Computed values

compound & symmetry & case & observed & method & result \\
\hline
MoCu$_2$ & P4/mmm & - & - & r2SCAN+SOC & density of electronic states g(E) within roughly 0.2 eV on either side of the Fermi level 0.782 states/eV per atom \\
alpha-VIr & - & -0.5% uniaxial strain along [100] & - & HSEsol & density of electronic states g(E) within roughly 0.2 eV on either side of the Fermi level 0.151 states/eV per atom; average Fermi velocity 5.430 10⁵ m/s; elastic strain energy 0.462 meV atom⁻¹; tension-positive uniaxial stress -2.319 GPa \\
Ti3WZn2 & P4/mmm & - & - & LDA & density of electronic states g(E) within roughly 0.2 eV on either side of the Fermi level 0.835 states/eV per atom \\
ordered Ir$_3$Si$_{0.5}$Ge$_{0.5}$ & I-42m & +1.5% uniaxial strain along [001] & - & PBEsol & density of electronic states g(E) within roughly 0.2 eV on either side of the Fermi level 0.551 states/eV per atom; elastic strain energy 3.609 meV atom⁻¹; tension-positive uniaxial stress 5.451 GPa \\
CoPt$_3$ & Pm-3m & +3% biaxial strain in the (001) plane, other dimensions held & unstrained CoPt3 (Pm-3m): ordered moment = 1.64 μB (for Co, polarized neutron diffraction) & r2SCAN & density of electronic states g(E) within roughly 0.2 eV on either side of the Fermi level 0.819 states/eV per atom; average Fermi velocity 3.998 10⁵ m/s; spin polarization near the Fermi level -11.45 %; maximum site-projected spin moment 2.340 Bohr magnetons; elastic strain energy 39.14 meV atom⁻¹; mean in-plane normal stress in the tension-positive convention 13.26 GPa \\
TiPt$_6$Pd & P4/mmm & -2% biaxial strain in the (001) plane & - & r2SCAN & density of electronic states g(E) within roughly 0.2 eV on either side of the Fermi level 0.837 states/eV per atom; mean in-plane normal stress in the tension-positive convention -6.729 GPa \\
TaNi$_3$ & Pm-3m & - & - & PBEsol & density of electronic states g(E) within roughly 0.2 eV on either side of the Fermi level 1.950 states/eV per atom; average Fermi velocity 1.402 10⁵ m/s \\
1T-TiSe2 & P-3m1 & +3% shear strain between [1-100] and [0001] & - & HSE06+D3(BJ) & density of electronic states g(E) within roughly 0.2 eV on either side of the Fermi level 0.102 states/eV per atom \\
MnSnS$_4$ & P2/m & +4.5% shear strain between [010] and [001] & - & r2SCAN & density of electronic states g(E) within roughly 0.2 eV on either side of the Fermi level 0.044 states/eV per atom; spin polarization near the Fermi level 35.68 %; maximum site-projected spin moment 3.203 Bohr magnetons \\
PtPd2Au & P4/mmm & - & - & WC & density of electronic states g(E) within roughly 0.2 eV on either side of the Fermi level 1.246 states/eV per atom; average Fermi velocity 3.248 10⁵ m/s \\
ScHfAu2 & I4/mmm & on the lattice of ScHfIr2 & - & HSE06 & density of electronic states g(E) within roughly 0.2 eV on either side of the Fermi level 0.652 states/eV per atom; average Fermi velocity 5.580 10⁵ m/s \\
PdAuIn & Imma & on the lattice of NiAuIn & - & r2SCAN & density of electronic states g(E) within roughly 0.2 eV on either side of the Fermi level 0.318 states/eV per atom \\